crystal  space group  case  theory  remark  theoretical minimum direct band gap [eV]  expt.
Cu2Ca2AsSb  No. 187  biaxially strained by +1.2% in the (10-10) plane  HSE06  doubtful  0.447  -
Ba2SeTe  R-3m  -  r2SCAN0  -  3.718  -
Sr2BiSbO6  R-3  -  HSE06  -  4.140  -
Al2MgSe4  No. 111  -  HSE06  -  3.193  -
Sn2CaN2  No. 166  -  LDA  -  1.330  -
chalcopyrite AlAgSe2  -  uniaxial ε_[100] = +2%, ε_⊥ = 0  r²SCAN  -  1.726  unstrained AlAgSe2 (I-42d): band gap = 2.55 eV
TiO2(B)  No. 12  uniaxial ε_[010] = +1%, ε_⊥ = 0  HSE06  -  4.531  unstrained TiO2 (anatase, I41/amd): smallest direct gap = 3.5 eV
SnZn2O4  No. 65  -  rSCAN  -  1.442  -